Computed values

When C12H10Cl2HgN2O4 (P-1) at ambient pressure is measured, the volume is 11.63 Å³/atom (298 K, diffraction). Within rVV10, C₁₂H₁₀Cl₂HgN₂O₄ in P1̄ (pressure: 2 GPa) is found to have a volume per atom of 10 Å³ per atom.